| Crystal | Symmetry | Case | Theory | Atomic volume [Å3/atom] | observed |
|---|---|---|---|---|---|
| triclinic Fe7Sb10O18Br8 | P-1 | - | r²SCAN+U+rVV10 | 18.8 | volume 18.91 Å³/atom (293 K, diffraction) |
| monoclinic RhSc3C4 | C2/m | - | r2SCAN | 11.6 | volume 11.55 Å³/atom (diffraction) |
| orthorhombic POBr2F | Pnma | - | HSE06+D3 | 25.5 | - |
| arsenopyrite-type RuSbTe | - | - | r2SCAN | 22.3 | - |
| orthorhombic Sc2Ba2O5 | Ima2 | - | r²SCANh | 16.2 | - |
| orthorhombic Fe2NaGeN | Cmcm | - | r2SCAN | 13.9 | - |
| monoclinic Co2LiO4 | C2/c | - | r²SCAN+U | 9.0 | - |
| SrRhZn3 | P4/nmm | - | r2SCAN | 20.6 | - |
| orthorhombic YTeBr | Pmmn | - | r²SCAN+rVV10 | 34.6 | - |
| hexagonal CN | P63/mmc | - | r2SCAN | 11.7 | - |
| orthorhombic OsMo2Ta3 | Cmmm | - | r2SCAN | 16.4 | - |
| orthorhombic Cu3Co13 | Amm2 | - | r2SCAN | 10.8 | - |
| trigonal Pt3Ru4 | P-3m1 | non-spin-polarized | r2SCAN | 14.3 | - |
| orthorhombic BiRaO2Cl | Cmcm | - | r²SCAN+rVV10 | 22.8 | - |
| ScNiGa5 | P4/mmm | - | r2SCAN | 15.9 | - |
| triclinic Hf15SiO32 | P1 | - | HSE06 | 11.4 | - |